Calculated properties

Compound, Space group, System, Functional, Remark, Result, experiment
BaSr2, I4/mmm, -, PBEsol with the coupling to phonons, -, γ 9.03 mJ/(mol K²), -
CsLiMoO4, Cm, -, r²SCAN+rVV10, -, volume per atom 19.8 Å^3/atom, -
CaPd3H, Pm-3m, -, r²SCAN, -, formation enthalpy -0.52 eV atom⁻¹, -
RuIr4PtBe4, P4/mmm, -, GGA-PBEsol, -, volume per atom 11.4 Å^3/atom, -
AsTeI, C2/m, -, "r²SCAN+rVV10 with independent particles and HSE06's gap, where absorption reaches 1 per μm", "by direct transitions alone, 0.65 eV above the indirect gap", optical absorption edge taken at α = 1 μm⁻¹ 1.63 eV, -
Ag2PdCl4, Cmce, -, "r²SCAN, averaged at 300 K", -, ⟨m_h*⟩ 1.189 m_0, -
Ho3Mg2Sb4, R-3m, -, r²SCAN, -, volume per atom 27.8 Å^3/atom, -
BiI3, R-3c, -, r²SCAN+rVV10, -, electron Fröhlich coupling constant α 2.10; Fröhlich polaron binding energy for electrons 31.9 meV; hole Fröhlich coupling constant α 1.88; E_b of the large hole polaron 28.4 meV; mean longitudinal optical phonon energy ħω_LO 15 meV; static dielectric constant ε_0 in the Fröhlich polaron model 65.3, -
Nb4SnB2S, P-6m2, -, "PBEsol, Reuss's bound at 300 K", -, Reuss-averaged bulk modulus at 300 K (PBEsol) 173 GPa, -
Li3Ca4RhN4, Cmmm, -, GGA-PBEsol, -, electrical resistivity of a square nanowire 8 nm wide at 300 K 5.3 μΩ cm, -
Hg3Tl, Pm-3m, -, r²SCAN, -, formation enthalpy -0.04 eV atom⁻¹, -
LuSF, P4/nmm, -, r²SCAN, -, volume per atom 15.4 Å^3/atom, LuSF (R-3m): volume 18.72 Å³/atom (diffraction)
Sc(IO3)3, P6_3, -, r²SCAN, -, ρ_calc 4.56 g/cm3; energy relative to the most stable decomposition products 13 meV atom⁻¹; E_coh per atom 3.56 eV atom⁻¹, -
Si2SBr2, Cmcm, -, r²SCAN+rVV10, -, magnetic moment per atom 0.00 μ_B/atom, -
NaCaAs, F-43m, -, r²SCAN, -, formation enthalpy -1.05 eV atom⁻¹, -
ThPtSi, I41md, -, "phonons alone in PBEsol, at 300 K", -, electron mean free path λ (300 K) 1.9 nm, -
NiCuAl2Si2, R-3m, -, r²SCAN, -, formation enthalpy -0.28 eV atom⁻¹, -
(C4H5O2N3)(NH3), P1, -, "HSE06+D3, of the electrons alone, at long wavelengths", -, refractive index 1.634; birefringence 0.443, -
NaLi2P2, I4/mmm, -, r²SCAN, -, formation enthalpy -0.59 eV atom⁻¹, -
CsCdScSe3, Cmcm, -, r²SCAN+rVV10, without LO-TO splitting, ω_max(Γ) 248 1/cm, -
Ga2As2Te5, P-3m1, -, "r²SCAN, of the electrons alone, at long wavelengths", -, birefringence 1.861; refractive index 5.000, -
LiIr3CuZn, P-6, -, "phonons alone in PBEsol, at 300 K", -, electron mean free path λ (300 K) 3.9 nm, -
LiGa2, P6_3/mmc, -, GGA-PBEsol, -, logarithmically averaged phonon energy ħω_log 9.3 meV; λ_L (clean limit) 37 nm; ξ_0 (clean limit) 237 nm; relative width of the superconducting gap distribution on the Fermi surface 42 %; electron–phonon coupling constant times mean square phonon energy 177 meV², -
VO2(OH), Cc, -, r²SCAN+rVV10, -, ε(0) 28.8, -
CuGaBr4, P-42c, -, r²SCAN+rVV10, -, calculated minimum direct band gap 2.04 eV, -
NbV2P, P4_2/mmc, -, "a learned potential, quasi-harmonic to first order, on a structure that the potential relaxed and DFT didn't", -, "α_c (300 K, MLIP) 12.4 ppm/°C", -
Cd4GeI4, I-4, -, HSE06, -, calculated minimum direct band gap 1.91 eV, -
BaAgHTe, P3m1, -, HSE06, -, magnetic moment per atom 0.00 μ_B/atom, -
beta-SnF2, P2_12_12_1, -, r²SCAN+rVV10, -, frequency of the highest optical mode at q = 0 neglecting LO–TO splitting 450 1/cm; dominant Raman peak position (120–400 cm⁻¹ window) 363 1/cm; Raman scattering efficiency of the strongest peak in the 120–400 cm⁻¹ range 108.3 10⁻⁹ per cm and steradian; total Raman efficiency S_tot in the 120–400 cm⁻¹ window without LO lines 161.6 10⁻⁹ per cm and steradian; integrated intensity of the dominant Raman line in the 120 to 400 cm⁻¹ window normalised to the sum over all lines above 50 cm⁻¹ (LO lines excluded) 26 %, -
NH4NO2, Imm2, -, HSE06+D3, -, magnetic moment per atom 0.00 μ_B/atom, -
BaCdAsI, P-3m1, carriers: electrons, "a model fitted to full electron-phonon transport (PBEsol, on bands fitted to HSE06's)", -, "peak directionally averaged thermoelectric power factor for electrons, predicted by a model fit to full matrix elements 8.9 μW/(cm K²)", -
LiScIn2Br6, Fm-3m, -, "r²SCAN+rVV10 with independent particles and HSE06's gap, where absorption reaches 1 per μm", "by direct transitions alone, 0.21 eV above the indirect gap", optical absorption edge taken at α = 1 μm⁻¹ 4.17 eV, -